First-principles data

ScGaO3 in R3c by LDA → theoretical smallest direct gap 4.055 eV
niobium oxytrichloride in No. 136, under biaxial strain of -1.2% in the (001) plane by PBE0 → theoretical smallest direct gap 4.487 eV
Hf1 O8 Ti2 Zr1 in No. 82 by GW (G0W0@PBEsol) → theoretical smallest direct gap 5.131 eV
ordered In0.75Al0.25P in No. 115, at the lattice parameters of Ga3AlP4 by HSE06@PBE → theoretical smallest direct gap 2.110 eV [expt.: In0.75Al0.25P (alloy, P63mc): band gap 2.05 eV (nanostructure, 300 K, cathodoluminescence)]
MgCd2ZnTe4 in Cm by PBE0@PBE → theoretical smallest direct gap 2.420 eV
Bi5SbSe2Te7 in P3m1, +1% biaxial strain in the (0001) plane, other dimensions held by HSE06@PBE → theoretical smallest direct gap 0.338 eV
InPO4 in P3121 by HSE06@PBE → theoretical smallest direct gap 5.107 eV
ordered In1.5Ga0.5O3 in No. 146, (0001) biaxial strain, ε∥ = -3%, ε⊥ = 0 by GLLB-SC → theoretical smallest direct gap 3.450 eV
Ge1 Si5 in No. 51, uniaxial strain ∥ [010]: -2.4% by WC → theoretical smallest direct gap 0.313 eV
sodium hexafluoroarsenate in No. 148 by HSE06@PBE → theoretical smallest direct gap 7.546 eV
lead bromide in No. 62, +2% strain along [100], no Poisson relaxation by HSE06@PBE → theoretical smallest direct gap 3.402 eV
ordered Ga0.5Al0.5N in No. 156 by HSE06@PBE → theoretical smallest direct gap 4.119 eV
K4 P2 Zn1 in No. 20, under biaxial strain of +1.5% in the (001) plane by r²SCAN → theoretical smallest direct gap 1.530 eV
MgPbO2 in P4/nmm, +0.8% uniaxial strain along [001] by HSE06@PBE → theoretical smallest direct gap 2.856 eV
ordered PbS0.5Se0.5 in No. 166 by PBE0@PBE → theoretical smallest direct gap 1.086 eV [expt.: PbS0.5Se0.5 (alloy, Fm-3m): band gap 0.33 eV (300 K)]
Al2 O6 Sc1 Y1 in No. 164, 2.5 GPa by HSE06 → theoretical smallest direct gap 5.887 eV
Hf5SiN8 in R-3m, at 10 GPa by PBE → theoretical smallest direct gap 1.285 eV
α-quartz germanium dioxide in No. 152 by r²SCAN → theoretical smallest direct gap 4.149 eV [expt.: band gap 6.6 eV (hexagonal, quartz type)]
calcite-type indium borate by LDA → theoretical smallest direct gap 3.237 eV
Cd1 Mg1 O4 Zn2 in No. 156 by HSE06@PBE → theoretical smallest direct gap 2.040 eV
cesium lead fluoride in No. 140 by WC → theoretical smallest direct gap 3.058 eV
Hf1 O8 Sn3 in No. 47 by PBEsol → theoretical smallest direct gap 1.262 eV
As1 Ge1 P1 Pb1 in No. 160, 4 GPa by PBE0 → theoretical smallest direct gap 2.056 eV
cubic perovskite CsHgF3 by PBEsol → theoretical smallest direct gap 2.602 eV